Relaxed structures from a DFT study of Nb on Y's site in YOF (R-3m)

They can include metastable forms and reference structures, such as a clean host or a free molecule. Learned potentials proposed many of the starting structures, and made any amorphous part.

A periodic cell (F44NbO44Y43, charge -1, atomic moments summing to 1 μB), relaxed in r2SCAN:
132
Lattice="-1.8981 -1.0959 12.5995 -11.3886 2.1917 -6.2998 3.7962 -10.9587 -6.2998" pbc="T T T"
O -7.592 -8.837 -10.389
O -7.59 -4.338 -8.569
O -5.65 -7.746 -8.528
Nb -7.591 -8.618 -8.175
Y -5.743 -5.525 -8.051
Y -3.78 -8.791 -8.014
F -1.881 -9.88 -6.973
F -3.791 -6.578 -6.974
F -9.484 -3.29 -6.974
F -7.59 -6.574 -6.949
F -7.591 -8.76 -5.692
F -3.77 -8.76 -5.59
F 0.005 -8.769 -5.604
F -9.495 -5.482 -5.602
F -5.692 -5.485 -5.603
F -1.899 -5.479 -5.604
F -7.593 -2.188 -5.604
F -9.471 1.084 -5.622
Y -5.699 -9.861 -4.593
Y -1.884 -9.871 -4.553
Y -7.594 -6.588 -4.569
Y -3.796 -6.582 -4.56
Y -0.002 -6.579 -4.552
Y -9.491 -3.286 -4.555
Y -5.695 -3.295 -4.565
Y -7.591 0.006 -4.56
Y 1.951 -9.857 -4.511
O -5.699 -7.678 -4.008
O -1.895 -7.674 -3.995
O 1.867 -7.656 -4.009
O -7.595 -4.388 -4.005
O -3.794 -4.388 -4.003
O -9.489 -1.093 -3.995
O -5.686 -1.104 -4.01
O -5.694 -9.863 -2.293
O -1.907 -9.866 -2.282
O -7.592 -6.579 -2.285
O -3.796 -6.582 -2.284
O 0.008 -6.585 -2.279
O -9.493 -3.28 -2.283
O -5.695 -3.298 -2.289
O -1.894 -3.295 -2.283
O -7.574 -0.017 -2.296
O -3.789 -0.005 -2.284
O -11.387 0.109 -2.273
O 1.856 -9.939 -2.226
Y -9.488 -7.676 -1.733
Y -5.696 -7.678 -1.727
Y -1.886 -7.677 -1.725
Y 1.95 -7.716 -1.749
Y -7.601 -4.383 -1.73
Y -3.793 -4.392 -1.732
Y 0.011 -4.399 -1.728
Y -9.503 -1.052 -1.728
Y -5.689 -1.108 -1.736
Y -1.888 -1.098 -1.729
F -7.592 -8.769 -0.677
F -3.797 -8.77 -0.675
F -0.005 -8.774 -0.675
F -9.491 -5.477 -0.681
F -5.691 -5.482 -0.683
F -1.897 -5.485 -0.677
F -7.592 -2.191 -0.683
F -3.799 -2.204 -0.69
F 0.005 -2.198 -0.685
F -9.417 1.058 -0.659
F -0.02 -10.953 0.707
F -9.488 -7.662 0.667
F -5.693 -7.674 0.693
F -1.9 -7.672 0.698
F -7.595 -4.391 0.685
F -3.786 -4.388 0.689
F 0 -4.397 0.688
F -9.493 -1.117 0.699
F -5.694 -1.106 0.688
F -1.913 -1.111 0.676
Y -0.001 -8.767 1.738
Y -5.688 -5.483 1.743
Y -11.382 -2.198 1.743
Y -7.596 -2.203 1.736
Y -3.795 -2.191 1.739
Y 0.002 -2.2 1.746
Y -7.641 -8.761 1.79
Y -3.804 -8.77 1.751
Y -9.488 -5.518 1.766
Y -1.897 -5.477 1.756
O -5.69 -9.869 2.304
O -1.9 -9.866 2.303
O 1.901 -9.87 2.287
O -7.557 -6.561 2.291
O -3.79 -6.576 2.304
O 0 -6.575 2.302
O -9.49 -3.295 2.297
O -5.698 -3.295 2.291
O -1.896 -3.287 2.307
O -11.385 0.005 2.284
O -7.593 -0.006 2.287
O -3.794 -0.011 2.301
O -3.782 -8.765 4.024
O 0.005 -8.767 4.014
O -5.697 -5.491 4.017
O -1.893 -5.472 4.023
O -11.389 -2.186 4.014
O -7.589 -2.193 4.01
O -3.811 -2.216 4.003
Y -1.89 -9.863 4.579
Y -3.798 -6.571 4.577
Y 0.002 -6.568 4.575
Y -9.489 -3.281 4.572
Y -5.702 -3.309 4.567
Y -1.882 -3.244 4.576
Y -11.386 0.006 4.567
Y -7.596 -0.001 4.56
Y -3.809 -0.032 4.582
F 0.007 -10.962 5.622
F -1.893 -7.669 5.625
F -7.595 -4.39 5.625
F -3.794 -4.382 5.626
F 0.003 -4.355 5.605
F -9.482 -1.094 5.616
F -5.707 -1.113 5.629
F -1.967 -1.137 5.642
F 0.004 -6.567 6.988
F -5.691 -3.298 6.993
F -1.89 -3.312 7.004
F -7.588 0 6.99
Y -3.79 -4.386 8.044
Y -5.691 -1.099 8.045
Y -1.885 -1.095 8.009
O -1.895 -5.484 8.602
O -3.79 -2.195 8.59
O -1.894 -1.097 10.306

A periodic cell (F44NbO44Y43, charge +1, atomic moments summing to 0.9 μB), relaxed in r2SCAN:
132
Lattice="-1.8981 -1.0959 12.5995 -11.3886 2.1917 -6.2998 3.7962 -10.9587 -6.2998" pbc="T T T"
O -7.59 -8.757 -10.277
O -7.591 -4.357 -8.606
O -5.86 -7.818 -8.501
Nb -7.595 -8.719 -8.173
Y -3.775 -8.806 -8
Y -5.712 -5.455 -8.007
F -1.896 -9.874 -6.98
F -3.857 -6.61 -7.044
F -7.588 -6.474 -7
F -9.478 -3.284 -6.99
F -7.596 -8.731 -5.869
F 0.011 -8.776 -5.612
F -3.758 -8.748 -5.597
F -9.507 -5.463 -5.606
F -5.672 -5.473 -5.605
F -1.921 -5.505 -5.633
F -7.61 -2.17 -5.594
F -9.502 1.106 -5.605
Y -5.685 -9.864 -4.595
Y 1.9 -9.865 -4.605
Y -7.587 -6.57 -4.592
Y -3.794 -6.58 -4.565
Y 0.001 -6.583 -4.556
Y -5.689 -3.287 -4.555
Y -7.59 0 -4.555
Y -1.886 -9.864 -4.546
Y -9.488 -3.281 -4.546
O -5.714 -7.685 -4.037
O -1.882 -7.673 -3.997
O 1.901 -7.725 -3.965
O -7.591 -4.384 -4.011
O -3.791 -4.389 -4.002
O -9.52 -1.077 -3.968
O -5.69 -1.098 -4.004
O -5.693 -9.859 -2.298
O -1.896 -9.874 -2.28
O -7.583 -6.576 -2.301
O -3.797 -6.587 -2.303
O 0.015 -6.575 -2.281
O -9.477 -3.28 -2.277
O -5.687 -3.294 -2.283
O -1.891 -3.289 -2.294
O -7.569 -0.016 -2.297
O -3.784 -0.001 -2.288
O -11.379 0.222 -2.262
O 2.077 -10.005 -2.181
Y -9.476 -7.671 -1.757
Y -1.888 -1.099 -1.751
Y -5.692 -7.673 -1.748
Y -1.891 -7.675 -1.731
Y 1.921 -7.637 -1.706
Y -7.585 -4.39 -1.732
Y -3.788 -4.39 -1.733
Y -0.001 -4.384 -1.741
Y -9.467 -1.075 -1.708
Y -5.673 -1.108 -1.729
F -7.591 -8.768 -0.678
F -3.793 -8.763 -0.679
F 0.066 -8.799 -0.745
F -9.486 -5.486 -0.684
F -5.679 -5.482 -0.675
F -1.899 -5.485 -0.685
F -7.578 -2.188 -0.669
F -3.78 -2.196 -0.678
F 0.006 -2.188 -0.683
F -9.397 1.039 -0.651
F -0.023 -10.936 0.699
F -9.483 -7.678 0.686
F -5.702 -7.676 0.688
F -1.865 -7.684 0.677
F -7.592 -4.42 0.707
F -3.773 -4.377 0.712
F 0.006 -4.379 0.685
F -9.493 -1.129 0.7
F -5.656 -1.09 0.714
F -1.882 -1.091 0.694
Y -7.583 -8.769 1.701
Y -3.795 -8.769 1.744
Y 0.006 -8.768 1.734
Y -9.484 -5.482 1.741
Y -5.688 -5.487 1.744
Y -1.887 -5.48 1.746
Y -11.388 -2.189 1.729
Y -7.589 -2.196 1.74
Y -3.79 -2.196 1.743
Y 0.005 -2.196 1.711
O -1.902 -9.859 2.296
O 1.928 -9.874 2.26
O -5.727 -9.838 2.335
O -7.589 -6.63 2.341
O -3.789 -6.582 2.292
O 0.005 -6.569 2.302
O -9.489 -3.292 2.291
O -5.694 -3.298 2.289
O -1.858 -3.275 2.327
O -11.385 0.035 2.256
O -7.591 0.003 2.283
O -3.746 0.025 2.341
O -3.794 -8.775 4.02
O 0.017 -8.773 3.996
O -5.699 -5.482 4.017
O -1.899 -5.478 4.016
O -11.393 -2.175 3.989
O -7.593 -2.187 4.012
O -3.815 -2.208 3.995
Y -11.386 0.013 4.542
Y -1.891 -9.861 4.561
Y -3.792 -6.58 4.567
Y 0.007 -6.574 4.565
Y -9.494 -3.266 4.561
Y -5.705 -3.296 4.568
Y -1.912 -3.272 4.586
Y -7.601 0.006 4.565
Y -3.812 -0.043 4.602
F 0.011 -10.959 5.628
F -1.883 -7.677 5.616
F -7.612 -4.392 5.615
F -3.789 -4.378 5.611
F 0.003 -4.323 5.559
F -1.992 -1.165 5.643
F -9.502 -1.087 5.618
F -5.693 -1.099 5.623
F 0.01 -6.577 6.99
F -5.7 -3.298 6.983
F -1.887 -3.327 6.998
F -7.616 0.007 7.004
Y -3.797 -4.391 8.033
Y -5.696 -1.097 8.04
Y -1.898 -1.097 8.001
O -1.901 -5.498 8.586
O -3.789 -2.193 8.574
O -1.895 -1.093 10.299

A periodic cell (F44NbO44Y43, charge -2, atomic moments summing to 1.6 μB), relaxed in r2SCAN:
132
Lattice="-1.8981 -1.0959 12.5995 -11.3886 2.1917 -6.2998 3.7962 -10.9587 -6.2998" pbc="T T T"
O -7.511 -8.854 -10.586
O -5.671 -7.818 -8.595
O -7.588 -4.343 -8.555
Nb -7.795 -8.429 -8.519
Y -5.783 -5.596 -8.083
Y -3.81 -8.806 -8.033
F -1.903 -9.89 -6.983
F -7.638 -6.662 -6.964
F -3.835 -6.589 -7.002
F -9.495 -3.272 -6.973
F -9.404 1.038 -5.678
F -0.028 -8.755 -5.619
F -3.745 -8.72 -5.578
F -9.495 -5.477 -5.618
F -5.725 -5.502 -5.628
F -1.931 -5.476 -5.623
F -7.58 -2.2 -5.618
F -7.592 -8.786 -5.488
Y -5.715 -9.862 -4.599
Y -1.892 -9.86 -4.559
Y -7.602 -6.61 -4.579
Y -3.805 -6.581 -4.567
Y -0.025 -6.561 -4.564
Y -9.486 -3.292 -4.561
Y -5.701 -3.302 -4.584
Y -7.582 0.003 -4.586
Y 1.959 -9.829 -4.505
O -5.683 -7.667 -3.997
O -1.901 -7.658 -3.987
O 1.832 -7.594 -4.041
O -7.599 -4.396 -4.014
O -3.804 -4.383 -4.013
O -9.468 -1.115 -4.03
O -5.67 -1.113 -4.026
O -5.698 -9.863 -2.292
O -1.922 -9.86 -2.288
O -7.601 -6.58 -2.292
O -3.803 -6.568 -2.287
O -0.018 -6.553 -2.278
O -9.494 -3.276 -2.293
O -5.707 -3.296 -2.303
O -1.908 -3.281 -2.293
O -7.557 -0.022 -2.345
O -3.793 0.004 -2.29
O -11.317 0.07 -2.327
O 1.708 -9.787 -2.161
Y 1.915 -7.648 -1.756
Y -9.508 -7.665 -1.735
Y -5.697 -7.674 -1.735
Y -1.898 -7.666 -1.723
Y -7.61 -4.381 -1.739
Y -3.805 -4.382 -1.738
Y -0.008 -4.382 -1.734
Y -5.693 -1.105 -1.748
Y -1.895 -1.085 -1.725
Y -9.496 -1.034 -1.745
F -7.594 -8.768 -0.692
F -3.801 -8.766 -0.683
F -9.499 -5.453 -0.7
F -5.697 -5.471 -0.693
F -1.915 -5.471 -0.681
F -7.588 -2.174 -0.688
F -3.818 -2.206 -0.71
F -0.005 -2.193 -0.699
F -0.087 -8.721 -0.629
F -9.262 0.96 -0.57
F -9.488 -7.614 0.624
F -0.04 -10.939 0.707
F -5.682 -7.658 0.672
F -1.938 -7.644 0.714
F -7.595 -4.379 0.67
F -3.791 -4.377 0.683
F -0.012 -4.4 0.676
F -9.514 -1.168 0.724
F -5.69 -1.106 0.682
F -1.948 -1.123 0.655
Y -0.019 -8.757 1.735
Y -7.612 -8.738 1.736
Y -5.688 -5.469 1.741
Y -11.382 -2.205 1.74
Y -7.6 -2.204 1.727
Y -3.787 -2.165 1.744
Y 0.009 -2.226 1.731
Y -3.808 -8.764 1.75
Y -9.496 -5.54 1.772
Y -1.908 -5.47 1.759
O -5.673 -9.867 2.273
O -1.912 -9.857 2.305
O 1.865 -9.849 2.296
O -3.802 -6.566 2.305
O -0.006 -6.567 2.295
O -7.544 -6.545 2.272
O -9.488 -3.314 2.303
O -5.697 -3.291 2.282
O -1.899 -3.289 2.296
O -11.389 -0.025 2.304
O -7.598 -0.007 2.276
O -3.818 0.003 2.297
O -3.795 -8.759 4.026
O -0.019 -8.751 4.02
O -5.712 -5.496 4.015
O -1.903 -5.452 4.02
O -11.391 -2.201 4.012
O -7.578 -2.2 3.996
O -3.819 -2.214 4.005
Y -7.6 -0.003 4.546
Y -1.906 -9.854 4.584
Y -3.812 -6.559 4.57
Y -0.008 -6.547 4.572
Y -9.477 -3.288 4.565
Y -5.7 -3.322 4.56
Y -1.846 -3.185 4.555
Y -11.389 -0.001 4.566
Y -3.834 -0.032 4.579
F 0 -10.951 5.623
F -1.908 -7.651 5.624
F -7.589 -4.397 5.62
F -3.792 -4.376 5.622
F -0.002 -4.335 5.584
F -9.447 -1.116 5.58
F -5.712 -1.114 5.621
F -1.983 -1.115 5.673
F -0.006 -6.534 6.963
F -5.688 -3.296 6.981
F -1.889 -3.304 6.997
F -7.579 0.001 6.976
Y -3.798 -4.37 8.028
Y -5.69 -1.091 8.036
Y -1.876 -1.086 8.009
O -1.915 -5.473 8.593
O -3.795 -2.189 8.588
O -1.897 -1.089 10.306

A periodic cell (F44NbO44Y43, charge -2, atomic moments summing to 1.6 μB), relaxed in r2SCAN:
132
Lattice="-1.8981 -1.0959 12.5995 -11.3886 2.1917 -6.2998 3.7962 -10.9587 -6.2998" pbc="T T T"
O -7.488 -8.867 -10.563
O -5.671 -7.812 -8.601
O -7.581 -4.343 -8.556
Nb -7.775 -8.389 -8.513
Y -5.774 -5.592 -8.081
Y -3.808 -8.811 -8.032
F -1.893 -9.89 -6.98
F -3.823 -6.601 -6.995
F -9.486 -3.279 -6.971
F -7.626 -6.653 -6.937
F -9.394 1.039 -5.68
F -0.013 -8.765 -5.614
F -3.747 -8.74 -5.577
F -9.491 -5.481 -5.607
F -5.71 -5.505 -5.619
F -1.918 -5.482 -5.618
F -7.568 -2.21 -5.617
F -7.585 -8.789 -5.473
Y -5.704 -9.868 -4.592
Y -1.88 -9.867 -4.555
Y -7.593 -6.616 -4.569
Y -3.796 -6.584 -4.567
Y -0.018 -6.571 -4.562
Y -9.479 -3.3 -4.558
Y -5.69 -3.309 -4.579
Y -7.571 -0.006 -4.582
Y 1.971 -9.836 -4.5
O -5.671 -7.669 -3.991
O -1.898 -7.667 -3.987
O 1.838 -7.605 -4.035
O -7.588 -4.4 -4.008
O -3.793 -4.392 -4.008
O -9.45 -1.123 -4.033
O -5.663 -1.119 -4.02
O -5.688 -9.869 -2.289
O -1.916 -9.866 -2.283
O -7.592 -6.585 -2.289
O -3.794 -6.574 -2.282
O -0.013 -6.556 -2.277
O -9.486 -3.287 -2.291
O -5.694 -3.304 -2.301
O -1.9 -3.289 -2.29
O -11.32 -0.006 -2.327
O -7.548 -0.029 -2.332
O -3.786 -0.004 -2.286
O 1.72 -9.792 -2.154
Y 1.922 -7.653 -1.752
Y -9.498 -7.673 -1.734
Y -5.691 -7.682 -1.732
Y -1.89 -7.674 -1.72
Y -7.598 -4.386 -1.734
Y -3.795 -4.386 -1.733
Y 0.001 -4.386 -1.728
Y -9.488 -1.052 -1.737
Y -5.682 -1.114 -1.743
Y -1.888 -1.094 -1.72
F -7.587 -8.772 -0.694
F -3.793 -8.773 -0.682
F -9.49 -5.463 -0.694
F -5.691 -5.479 -0.692
F -1.905 -5.478 -0.676
F -7.572 -2.195 -0.688
F -3.806 -2.21 -0.7
F 0.002 -2.2 -0.694
F -0.073 -8.729 -0.629
F -9.282 0.968 -0.583
F -9.479 -7.629 0.627
F -0.029 -10.95 0.711
F -5.672 -7.665 0.672
F -1.929 -7.656 0.714
F -7.589 -4.389 0.677
F -3.789 -4.388 0.682
F -0.002 -4.41 0.683
F -9.492 -1.164 0.72
F -5.687 -1.107 0.684
F -1.932 -1.125 0.666
Y -0.012 -8.763 1.738
Y -7.596 -8.743 1.728
Y -5.68 -5.477 1.742
Y -11.373 -2.215 1.74
Y -7.591 -2.211 1.731
Y -3.782 -2.176 1.745
Y 0.015 -2.243 1.741
Y -3.801 -8.772 1.75
Y -9.491 -5.542 1.77
Y -1.901 -5.48 1.758
O -5.665 -9.874 2.277
O -1.905 -9.865 2.309
O 1.87 -9.854 2.301
O -3.792 -6.576 2.306
O 0 -6.576 2.3
O -7.537 -6.55 2.272
O -9.481 -3.316 2.304
O -5.689 -3.299 2.287
O -1.905 -3.302 2.293
O -11.381 -0.037 2.302
O -7.585 -0.013 2.285
O -3.806 -0.005 2.305
O -3.787 -8.769 4.026
O -0.012 -8.759 4.023
O -5.705 -5.502 4.016
O -1.896 -5.466 4.023
O -11.384 -2.207 4.018
O -7.57 -2.207 3.999
O -3.811 -2.22 4.008
Y -1.898 -9.866 4.588
Y -3.809 -6.569 4.571
Y 0 -6.557 4.576
Y -9.469 -3.289 4.569
Y -5.692 -3.327 4.565
Y -1.841 -3.209 4.561
Y -11.378 -0.009 4.568
Y -7.591 -0.011 4.553
Y -3.826 -0.037 4.586
F 0.011 -10.96 5.624
F -1.905 -7.662 5.624
F -7.581 -4.409 5.62
F -3.788 -4.385 5.626
F 0.008 -4.368 5.616
F -9.439 -1.122 5.588
F -5.705 -1.12 5.625
F -1.967 -1.12 5.662
F 0 -6.56 6.975
F -5.683 -3.302 6.986
F -1.886 -3.307 7.001
F -7.569 -0.004 6.981
Y -3.792 -4.378 8.033
Y -5.683 -1.1 8.041
Y -1.869 -1.092 8.011
O -1.906 -5.478 8.597
O -3.788 -2.196 8.593
O -1.889 -1.1 10.306

A periodic cell (F22NbO22Y21, charge -2, atomic moments summing to 1.6 μB), relaxed in r2SCAN with forces of up to 0.22 eV/Å left:
66
Lattice="7.5924 -6.5752 0 -7.5924 -2.1917 6.2998 -1.8981 -7.6711 -6.2998" pbc="T T T"
F 0.091 -8.766 -5.673
Y -1.879 -9.872 -4.57
Y 1.905 -9.793 -4.59
Y 3.885 -13.068 -4.491
O -1.801 -7.732 -4.268
O 3.763 -10.838 -4.063
O 0.027 -10.936 -4.022
O 1.932 -7.614 -4.009
O 0.006 -13.087 -2.262
O -5.684 -9.83 -2.258
O -1.804 -9.768 -2.32
O 1.925 -9.826 -2.336
O 0.001 -6.72 -2.278
O 5.721 -9.774 -2.22
Nb -2.112 -7.291 -2.205
O -4.004 -6.432 -2.198
Y 3.834 -10.897 -1.757
Y -0.091 -4.487 -1.759
Y 0.016 -10.857 -1.717
Y -3.708 -10.817 -1.725
Y 1.899 -7.668 -1.723
Y -5.72 -7.642 -1.696
Y 5.712 -7.608 -1.698
F -5.634 -12.025 -0.7
F -1.889 -11.961 -0.686
F -7.593 -8.73 -0.664
F 3.78 -8.727 -0.673
F -3.747 -8.629 -0.689
F 1.858 -5.467 -0.709
F 0.007 -2.148 -0.662
F 1.853 -11.933 -0.6
F -1.953 -5.57 -0.627
F 0.244 -8.861 -0.538
F -1.858 -14.144 0.638
F -3.777 -10.847 0.655
F -5.678 -7.621 0.691
F 1.962 -7.586 0.736
F 5.658 -7.649 0.687
F -0.029 -4.382 0.661
F 3.786 -4.362 0.67
F -3.751 -4.325 0.702
F -0.039 -10.963 0.781
F -1.862 -7.651 0.887
Y -3.75 -8.716 1.737
Y -0.01 -8.728 1.736
Y -1.869 -12.074 1.802
Y -7.595 -8.707 1.752
Y 3.818 -8.703 1.763
Y -1.886 -5.468 1.759
Y -5.673 -5.418 1.756
Y 1.937 -5.449 1.755
O -1.893 -9.857 2.344
O 1.916 -9.815 2.309
O -7.512 -6.533 2.311
O -3.804 -6.512 2.325
O 0.045 -6.518 2.323
O 3.803 -6.532 2.325
O -1.882 -3.251 2.315
O -3.773 -8.706 4.029
O 0.015 -8.717 4.03
O -5.704 -5.45 4.048
O -1.873 -5.43 4.021
Y -3.793 -6.518 4.587
Y 0.01 -6.511 4.576
Y -5.692 -3.274 4.584
F -1.868 -7.611 5.657

A periodic cell (F44NbO44Y43, charge -2, atomic moments summing to 1.6 μB), relaxed in r2SCAN:
132
Lattice="-1.8981 -1.0959 12.5995 -11.3886 2.1917 -6.2998 3.7962 -10.9587 -6.2998" pbc="T T T"
O -7.51 -8.867 -10.574
O -5.686 -7.833 -8.601
O -7.58 -4.346 -8.556
Nb -7.797 -8.43 -8.506
Y -5.79 -5.611 -8.085
Y -3.813 -8.815 -8.034
F -1.897 -9.892 -6.983
F -3.834 -6.606 -7.005
F -9.49 -3.279 -6.975
F -7.65 -6.667 -6.93
F -9.402 1.036 -5.678
F -0.016 -8.765 -5.62
F -3.747 -8.736 -5.578
F -9.497 -5.477 -5.612
F -5.72 -5.51 -5.628
F -1.926 -5.486 -5.625
F -7.573 -2.21 -5.621
F -7.577 -8.789 -5.457
Y -5.705 -9.868 -4.596
Y -1.886 -9.869 -4.561
Y -7.595 -6.617 -4.573
Y -3.798 -6.589 -4.569
Y -0.018 -6.568 -4.568
Y -9.482 -3.302 -4.563
Y -5.695 -3.311 -4.585
Y -7.578 -0.007 -4.585
Y 1.964 -9.833 -4.508
O -5.672 -7.67 -3.991
O -1.895 -7.668 -3.991
O 1.839 -7.598 -4.046
O -7.593 -4.401 -4.011
O -3.796 -4.391 -4.016
O -9.458 -1.124 -4.036
O -5.666 -1.12 -4.026
O -5.692 -9.871 -2.291
O -1.916 -9.865 -2.289
O -7.596 -6.59 -2.29
O -3.793 -6.576 -2.285
O -0.011 -6.559 -2.284
O -9.491 -3.287 -2.293
O -5.697 -3.305 -2.304
O -1.903 -3.289 -2.294
O -11.314 0.022 -2.333
O -7.553 -0.031 -2.338
O -3.789 -0.004 -2.29
O 1.697 -9.786 -2.191
Y 1.928 -7.659 -1.762
Y -9.503 -7.673 -1.739
Y -5.69 -7.681 -1.734
Y -1.89 -7.673 -1.726
Y -7.603 -4.388 -1.738
Y -3.798 -4.39 -1.739
Y 0 -4.388 -1.738
Y -5.688 -1.115 -1.748
Y -1.888 -1.092 -1.728
Y -9.491 -1.049 -1.743
F -7.59 -8.775 -0.696
F -3.795 -8.775 -0.686
F -9.491 -5.464 -0.699
F -5.692 -5.48 -0.694
F -1.905 -5.478 -0.682
F -7.577 -2.197 -0.693
F -3.81 -2.213 -0.706
F 0.001 -2.199 -0.702
F -0.079 -8.731 -0.627
F -9.279 0.961 -0.577
F -9.486 -7.629 0.622
F -0.022 -10.963 0.695
F -5.675 -7.67 0.672
F -1.935 -7.652 0.712
F -7.587 -4.39 0.675
F -3.788 -4.389 0.679
F -0.007 -4.408 0.675
F -9.496 -1.174 0.717
F -5.691 -1.115 0.677
F -1.94 -1.129 0.654
Y -7.611 -8.753 1.729
Y -3.805 -8.773 1.748
Y -0.013 -8.761 1.733
Y -5.685 -5.48 1.742
Y -11.373 -2.214 1.734
Y -7.593 -2.213 1.728
Y -3.781 -2.176 1.743
Y 0.013 -2.238 1.73
Y -9.489 -5.549 1.769
Y -1.905 -5.478 1.756
O -5.673 -9.875 2.276
O -1.903 -9.867 2.299
O 1.866 -9.853 2.294
O -7.539 -6.56 2.269
O -3.797 -6.576 2.304
O -0.006 -6.574 2.295
O -9.483 -3.321 2.3
O -5.686 -3.299 2.286
O -1.901 -3.298 2.29
O -11.381 -0.039 2.297
O -7.589 -0.016 2.28
O -3.817 -0.012 2.293
O -3.792 -8.771 4.021
O -0.015 -8.758 4.02
O -5.711 -5.509 4.014
O -1.898 -5.46 4.02
O -11.385 -2.209 4.012
O -7.572 -2.208 3.995
O -3.806 -2.217 4.017
Y -7.593 -0.011 4.547
Y -1.902 -9.863 4.58
Y -3.811 -6.57 4.568
Y -0.004 -6.558 4.572
Y -9.471 -3.295 4.565
Y -5.695 -3.334 4.561
Y -1.839 -3.2 4.554
Y -11.383 -0.011 4.562
Y -3.833 -0.036 4.576
F 0.006 -10.961 5.614
F -1.908 -7.661 5.62
F -7.58 -4.404 5.621
F -3.793 -4.391 5.622
F 0.003 -4.355 5.602
F -9.443 -1.123 5.582
F -5.711 -1.119 5.621
F -1.905 -1.059 5.624
F -0.002 -6.55 6.963
F -5.682 -3.301 6.981
F -1.895 -3.279 6.976
F -7.576 -0.004 6.978
Y -3.794 -4.376 8.026
Y -5.684 -1.101 8.036
Y -1.866 -1.09 8.002
O -1.908 -5.472 8.583
O -3.789 -2.195 8.588
O -1.888 -1.097 10.296

A periodic cell (F44NbO44Y43, charge -4, atomic moments summing to 1.7 μB), relaxed in r2SCAN:
132
Lattice="-1.8981 -1.0959 12.5995 -11.3886 2.1917 -6.2998 3.7962 -10.9587 -6.2998" pbc="T T T"
O -7.502 -8.834 -10.866
Nb -7.89 -8.649 -8.721
O -5.647 -7.799 -8.575
O -7.573 -4.3 -8.582
Y -5.825 -5.643 -8.089
Y -3.823 -8.803 -8.029
F -1.913 -9.898 -6.982
F -3.815 -6.589 -6.978
F -9.474 -3.268 -6.966
F -7.596 -6.364 -6.798
F -9.328 1.008 -5.705
F -3.762 -8.711 -5.564
F -0.065 -8.736 -5.64
F -9.563 -5.456 -5.566
F -5.637 -5.471 -5.556
F -1.922 -5.49 -5.595
F -7.582 -2.199 -5.605
F -7.595 -8.762 -5.489
Y -5.72 -9.857 -4.591
Y -1.917 -9.854 -4.554
Y -7.605 -6.6 -4.563
Y -9.504 -3.284 -4.561
Y -5.694 -3.308 -4.573
Y -7.59 -0.007 -4.577
Y 1.935 -9.895 -4.525
Y -3.799 -6.571 -4.545
Y -0.017 -6.578 -4.54
O 1.822 -7.601 -4.051
O -5.686 -7.665 -3.975
O -1.906 -7.659 -3.969
O -7.604 -4.389 -4.008
O -3.778 -4.373 -3.982
O -9.468 -1.116 -4.032
O -5.665 -1.118 -4.023
O -5.692 -9.865 -2.282
O -1.928 -9.866 -2.283
O -7.604 -6.579 -2.268
O -3.8 -6.575 -2.265
O -0.01 -6.561 -2.261
O -9.499 -3.283 -2.296
O -5.71 -3.309 -2.302
O -1.891 -3.29 -2.274
O -11.264 0.027 -2.286
O -7.549 -0.035 -2.335
O -3.795 0.001 -2.287
O 1.738 -9.785 -2.107
Y 1.982 -7.694 -1.77
Y -9.513 -7.663 -1.716
Y -5.699 -7.679 -1.718
Y -1.874 -7.689 -1.715
Y -7.617 -4.384 -1.734
Y -3.796 -4.384 -1.72
Y 0.009 -4.399 -1.718
Y -9.478 -1.058 -1.745
Y -5.688 -1.114 -1.742
Y -1.894 -1.095 -1.725
F -7.587 -8.768 -0.692
F -3.8 -8.778 -0.675
F -5.704 -5.477 -0.691
F -1.908 -5.484 -0.675
F -9.511 -5.426 -0.714
F -7.587 -2.203 -0.699
F -3.847 -2.226 -0.727
F 0.007 -2.199 -0.695
F -0.098 -8.731 -0.61
F -9.258 0.956 -0.56
F -9.494 -7.561 0.583
F -2.009 -1.166 0.574
F -0.056 -10.932 0.733
F -5.673 -7.669 0.674
F -1.954 -7.659 0.724
F -7.599 -4.381 0.664
F -3.803 -4.399 0.675
F -0.009 -4.412 0.673
F -9.506 -1.17 0.715
F -5.725 -1.12 0.662
Y -0.023 -8.757 1.737
Y -11.379 -2.209 1.737
Y -7.592 -2.215 1.728
Y -3.82 -8.773 1.767
Y -7.63 -8.734 1.765
Y -9.507 -5.568 1.78
Y -5.692 -5.465 1.755
Y -1.921 -5.494 1.772
Y -0.058 -2.197 1.751
Y -3.741 -2.141 1.787
O -3.907 0.021 2.247
O -5.666 -9.882 2.288
O -1.922 -9.861 2.317
O 1.86 -9.847 2.317
O -3.817 -6.581 2.318
O -0.023 -6.566 2.314
O -7.534 -6.538 2.254
O -1.914 -3.366 2.261
O -9.492 -3.302 2.29
O -5.702 -3.299 2.278
O -11.385 -0.021 2.309
O -7.612 -0.013 2.282
O -3.795 -8.761 4.04
O -0.03 -8.751 4.031
O -5.714 -5.503 4.021
O -1.918 -5.464 4.03
O -3.886 -2.271 4.03
O -11.388 -2.197 4.019
O -7.576 -2.2 3.985
Y -1.843 -3.1 4.515
Y -3.754 -0.075 4.525
Y -1.911 -9.856 4.593
Y -3.82 -6.55 4.584
Y -0.029 -6.535 4.581
Y -9.474 -3.284 4.554
Y -5.722 -3.343 4.564
Y -11.383 -0.003 4.589
Y -7.58 -0.01 4.551
F -0.014 -10.959 5.607
F -1.912 -7.645 5.633
F -7.599 -4.376 5.649
F -0.001 -4.35 5.599
F -9.411 -1.135 5.574
F -5.723 -1.117 5.638
F -3.816 -4.406 5.659
F -2.047 -1.174 5.789
F -0.021 -6.534 6.969
F -5.684 -3.298 7.003
F -1.888 -3.336 7.025
F -7.581 0.001 6.987
Y -3.782 -4.379 8.037
Y -5.688 -1.092 8.034
Y -1.876 -1.083 8.033
O -1.903 -5.483 8.612
O -3.794 -2.194 8.598
O -1.893 -1.096 10.324
